Crystal, Space group, Theory, Result
PrBi7Zr6O24, P1, "the Hubbard-I limit (on PBEsol, with multiplets scaled to measurement)", valence of the f ion in the Hubbard-I limit 3; VB → f electron transfer energy in the Hubbard-I limit 5.2 eV
orthorhombic samarium gallium oxide (Sm₃GaO₆), "Cmc2₁, No. 36", "the Hubbard-I limit (on PBEsol, with multiplets scaled to measurement)", valence of the f ion in the Hubbard-I limit 3; VB → f electron transfer energy in the Hubbard-I limit 4.5 eV
tetragonal YbSn intermetallic, "P4/mmm, No. 123", "the Hubbard-I limit (on PBEsol, with multiplets scaled to measurement)", valence of the f ion in the Hubbard-I limit 2
rhombohedral Ba₂PrSbO₆, "R3̄, No. 148", "the Hubbard-I limit (on PBEsol, with multiplets scaled to measurement)", valence of the f ion in the Hubbard-I limit 3; VB → f electron transfer energy in the Hubbard-I limit 5.7 eV
KHo2CuSe4, Cmcm, "the Hubbard-I limit (on PBEsol, with multiplets scaled to measurement)", valence of the f ion in the Hubbard-I limit 3; VB → f electron transfer energy in the Hubbard-I limit 3.3 eV
Pa3Sb4, I-43d, "the Hubbard-I limit (on PBEsol, with multiplets scaled as the lanthanides' are)", valence of the f ion in the Hubbard-I limit 4; VB → f electron transfer energy in the Hubbard-I limit 1.6 eV
orthorhombic europium lutetium oxide (EuLu₂O₄), "Pnma, No. 62", "the Hubbard-I limit (on PBEsol, with multiplets scaled to measurement)", valence of the f ion in the Hubbard-I limit 2